Simulation summary

Formula & Space group & System & Theory & Result & expt. \\
\hline
orthorhombic Mg2LaNi & Cmcm & - & r²SCAN & unit-cell parameter a 4.291 Å; unit-cell parameter b 10.09 Å; unit-cell parameter c 8.210 Å; ρ 4.600 g/cm3; ⟨d_NN⟩ 2.757 Å & a = 4.227, b = 10.303, c = 8.36 Å (on the paper's own axes) \\
orthorhombic Ag2GeS3 & Cmc2_1 & - & r²SCAN & unit-cell parameter a 11.80 Å; unit-cell parameter b 7.032 Å; unit-cell parameter c 6.449 Å; ρ 4.772 g/cm3; ⟨d_NN⟩ 2.309 Å & a = 11.791, b = 7.079, c = 6.344 Å (diffraction, on the paper's own axes), density 4.82 g/cm³ (orthorhombic, experimental) \\
BaIrRh2In4 & R-3m & - & r²SCAN & unit-cell parameter a 4.509 Å; unit-cell parameter c 30.85 Å; ρ 9.123 g/cm3; ⟨d_NN⟩ 2.844 Å; min. Ir–1NN distance 2.772 Å; longest Ir bond length in the first coordination shell 2.785 Å & - \\
VCrPt6 & P4/mmm & -1.5% biaxial strain in the (001) plane & r²SCAN & unit-cell parameter a 5.419 Å; unit-cell parameter c 3.963 Å; ρ 18.17 g/cm3; ⟨d_NN⟩ 2.696 Å; min. Cr–1NN distance 2.709 Å; longest Cr bond length in the first coordination shell 2.770 Å & - \\
rhombohedral Mn2S3 & R-3c & at 1.5 GPa & GGA-PBEsol & unit-cell parameter a 5.660 Å; unit-cell parameter c 15.42 Å; ρ 4.800 g/cm3; ⟨d_NN⟩ 2.258 Å; min. S–1NN distance 2.258 Å; longest S bond length in the first coordination shell 2.295 Å & - \\
tetragonal Co2Pt2PdNi & P4mm & under biaxial strain of -1.5% in the (001) plane & GGA-PBEsol & unit-cell parameter a 2.619 Å; unit-cell parameter c 11.06 Å; ρ 14.74 g/cm3; ⟨d_NN⟩ 2.603 Å; min. Pd–1NN distance 2.594 Å; longest Pd bond length in the first coordination shell 2.620 Å & - \\
ZnCdSe2 & R3m & - & GGA-PBEsol & unit-cell parameter a 4.133 Å; unit-cell parameter c 40.94 Å; ρ 5.523 g/cm3; ⟨d_NN⟩ 2.506 Å & - \\
monoclinic InGaS2Se & Cm & - & r²SCAN & unit-cell parameter a 13.08 Å; unit-cell parameter b 3.824 Å; unit-cell parameter c 5.555 Å; ρ 4.323 g/cm3; ⟨d_NN⟩ 2.364 Å; β (conventional cell) 115.1 deg & - \\